LiTaRu2 in Fm-3m was studied in GGA-PBE, where its elastic modulus C44 equals 64.59 GPa, its Hill-averaged Poisson ratio equals 0.342, its v_L (polycrystal) equals 4.982 km s⁻¹, its polycrystalline transverse sound velocity equals 2.439 km s⁻¹ and its Debye temperature from elastic wave velocities equals 336.2 K.
Within LDA, CIn2KSb in P4mm (biaxial ε_∥ = +3%, (001) plane) is found to have a computed energy gap of 0.00 eV.
MoGe in P6/mmm was studied in AM05, where its cell volume per atom equals 17.7 A^3/atom.
Within SCAN, BiMg2N4Sb in I-4m2 is found to have a density of states at the Fermi level of 0.165 states/eV per atom.
Within GGA-PBE, BrGeI2Rb in Cm (under uniaxial strain of +3.6% in the [001] direction) is found to have a directionally averaged hole effective mass (harmonic mean) of 0.394 m_0 and a σ_uniaxial (tensile > 0) of 0.313 GPa.
HfNbO4 in I-4m2 was studied in GGA-PBE (remark: doubtful: it includes the strain energy of another functional's geometry), where its ΔE_f equals -2.94 eV/atom.
ordered AgTa0.5Nb0.5O3 in R3 (under 6 GPa pressure) was studied in GGA-PBE, where its cell volume per atom equals 12.1 A^3/atom.
MnRbTe2 in I-4m2 was studied in LDA, where its DOS within ~0.2 eV of E_F equals 0.443 states/eV per atom, its mean carrier speed at the Fermi energy equals 3.602 10⁵ m/s, its spin polarization near the Fermi level equals 99.80 % and its highest spin magnetic moment among all atomic sites equals 3.712 Bohr magnetons.
Within GGA-PBE, Se3W in P6/mmm is found to have a cell volume per atom of 32.9 A^3/atom.
Within LDA, Ga3AlN4 in Pm (Pm order with 33% unlike pairs) (remark: doubtful: it includes the strain energy of another functional's geometry) is found to have a ΔE_f of -1.02 eV/atom.
CaF2 in P42/mnm (biaxial ε_∥ = +3.6%, (001) plane) was studied in GW (G0W0 from PBEsol), where its computed E_g (direct) equals 10.23 eV. Experiment gives unstrained CaF2 (fluorite, Fm-3m) a smallest direct gap of 11.7 eV (single crystal, Γ15-Γ1 interband transition, above exciton peak, reflection spectra).
ErFeSn in P-62m was studied in GGA-PBE, where its cell volume per atom equals 20.2 A^3/atom.
HfNbO6Sr2 in P4/mmm was studied in GGA-PBEsol, where its cell volume per atom equals 13.4 A^3/atom.
MnRu2Si in Fm-3m (lattice fixed to that of MnCo2Si) was studied in GGA-PBEsol, where its computed energy gap equals 0.00 eV.
AsGa3PSb in Cm was studied in MACE-MPA-0 (machine-learned potential), where its bulk modulus equals 61 GPa.
Within HSE06@PBE, α-AlNaO2 is found to have a computed E_g (direct) of 6.460 eV.
Within GGA-PBEsol, AgNaSc2Te4 in P4/mmm is found to have a DOS within ~0.2 eV of E_F of 0.265 states/eV per atom.
AlGaInP3 in P3m1 (strained +3.6% in shear between [1-100] and [0001]) was studied in SevenNet-l3i5 (machine-learned potential), where its E_strain equals 2.858 meV atom⁻¹ and its σ_shear equals 1.136 GPa.
Within PET-OMat-S (machine-learned potential), Ag5AlY2 in R-3m is found to have an elastic modulus C44 of 6.23 GPa.
Pd2Si in I4/mmm was studied in r²SCAN, where its ΔE_f equals -0.63 eV/atom. When Pd2Si (P-62m) is measured, the formation enthalpy is -240 kJ/mol (298 K).
Within revTPSS, BiPdPtSb in P3m1 is found to have a DOS within ~0.2 eV of E_F of 0.531 states/eV per atom and a mean carrier speed at the Fermi energy of 7.267 10⁵ m/s.
La2Mn2O3Se2 in I4/mmm (uniaxially strained by -3% along [100], zero transverse strain) was studied in r²SCAN, where its computed energy gap equals 1.12 eV. In experiments on unstrained La2Mn2O3Se2 (I4/mmm), the optical gap is 1.38 eV (powder, absorption onset).
Within r²SCAN, BiO6Sr2Ta in P4/mmm is found to have a cell volume per atom of 15.3 A^3/atom.
HIKLi in P4mm (biaxial ε_∥ = +1.5%, (100) plane) was studied in MS2, where its computed energy gap equals 4.26 eV.